DFT results

| compound | symmetry | case | theory | remark | result | observed |
|---|---|---|---|---|---|---|
| GeO₄Si(110) surface | C222₁, No. 20 | film 15.2 angstroms in thickness | HSE06@PBE | - | ionization potential 9.62 eV | - |
| GeSiC | C2/m | (010) surface, 3.4 Å film | PBE | doubtful | electron work function 3.81 eV | - |
| O₂Ti | - | (110) slab, approximately 10 Å thick, with S on the outermost O sites | LDA | - | magnetic moment per atom 0.01 μB/atom | - |
| Al₄CuRu(100) surface | P4/nmm, No. 129 | film 8.3 angstroms in thickness | PBE+rVV10L | doubtful: it includes the strain energy of another functional's geometry | surface energy γ 1.44 J/m^2 | - |
| C₃HfNb₂Ta | R3m, No. 160 | - | PBE | - | lattice constant a 3.170 Å; lattice parameter c 31.07 Å | - |
| As₃In₅Sb₂(100) surface | I-4m2, No. 119 | film 8.9 angstroms in thickness | PBEsol | - | calculated lowest direct band-gap energy E_dir 0.613 eV | InAs0.6Sb0.4 (random alloy without CuPt ordering, F-43m): band gap = 0.12 eV (film, 13 K, photoluminescence) |
| CdCu₂Li | P6₃/mmc, No. 194 | - | PET-MAD-S 1.6 (machine-learned potential) | - | lowest zone-center optical phonon frequency (negative if imaginary) 66.22 cm^-1 | - |
| ilmenite-type LiNbO₃ | R-3, No. 148 | - | MACE-MPA-0 (machine-learned potential) | - | atomic volume 11.7 Å^3/atom | volume = 11.26 Å³/atom (diffraction) |
| Au₃K₃Sb₂ | R-3m, No. 166 | V_Sb⁰, 32-atom simulation cell | PBE+D3(BJ) | doubtful | total magnetization of the cell 0.246 μB; maximum local spin moment 0.049 μB | - |
| Hf4ZrSe10 | C2/m | - | MACE-MPA-0+D3(BJ) (machine-learned potential) | - | atomic volume 24.0 Å^3/atom | - |
| OTl₂ | R-3m, No. 166 | free-standing 2D crystal, thickness of 4 layers | SevenNet-l3i5+D3(BJ) (machine-learned potential) | - | energy of cleavage 0.41 J/m^2 | - |
| Al₃NiPtRh | Amm2, No. 38 | - | PBEsol | - | density of states N(E) averaged over approximately E_F ± 0.2 eV 0.441 states/eV per atom | - |
| corundum-type O₃Rh₂(0001) surface | - | film 4.7 angstroms in thickness | MACE-MPA-0 (machine-learned potential) | - | surface energy γ 0.77 J/m^2 | - |
| BrHfN | Pmmn, No. 59 | V_Br⁰, pure-element reservoirs, 24-atom supercell | LDA | doubtful: it includes the strain energy of another functional's geometry | formation enthalpy 4.28 eV | - |
| Ge₅Si | P3m1, No. 156 | Al_Si, substitution level 1/4 | PET-OMat-S (machine-learned potential) | - | energy of substitution 0.17 eV | - |
| Fe₅MnSe₆ | P-3m1, No. 164 | In_Fe (site 2 of 3), 20% In substitution | PBE | - | density of states N(E) averaged over approximately E_F ± 0.4 eV 0.838 states/eV per atom; spin polarization P close to the Fermi level -9.57 %; total magnetization of the cell 5.265 μB; maximum local spin moment 3.207 μB | - |
| Ga2AlAsSb2 | P3m1 | (11-20) surface, 6.4 Å film | r2SCAN | - | mean NN distance 2.551 Å; distance between the top and bottom atomic planes of the slab 4.917 Å; shortest interatomic distance d_min 2.424 Å | - |
| α-OPb | P4/nmm, No. 129 | free-standing 2D crystal, layer number N = 1 | PBE0@PBE | - | calculated VBM–CBM gap 4.34 eV | bulk OPb (litharge (α, tetragonal), P4/nmm): band gap = 1.9 eV |
| Pd₃PtS₄ | Fmmm, No. 69 | - | MACE-MPA-0 (machine-learned potential) | - | formation energy -0.42 eV/atom | - |
| C₃GeSi₄ | P-43m, No. 215 | - | PBE | doubtful: it includes the strain energy of another functional's geometry | formation energy 0.21 eV/atom | - |
| GeO₈SiSn₂ | C2, No. 5 | Liᵢ⁰, pure-element reservoirs, 24-atom supercell | PBE | doubtful: it includes the strain energy of another functional's geometry | formation enthalpy 0.00 eV | - |
| AgFe₃Ni₂Pt₆ | C2/m, No. 12 | - | EAM (force field) | - | atomic volume 13.2 Å^3/atom | - |
| BaSrF2I2 | R-3m | - | PBEsol | - | lattice constant a 4.261 Å; lattice parameter c 36.15 Å | - |
| AlBr₄Li | Cmmm, No. 65 | Li_Al⁰, pure-element reservoirs, 48-atom supercell | revPBE | doubtful: it includes the strain energy of another functional's geometry | formation enthalpy 2.28 eV | - |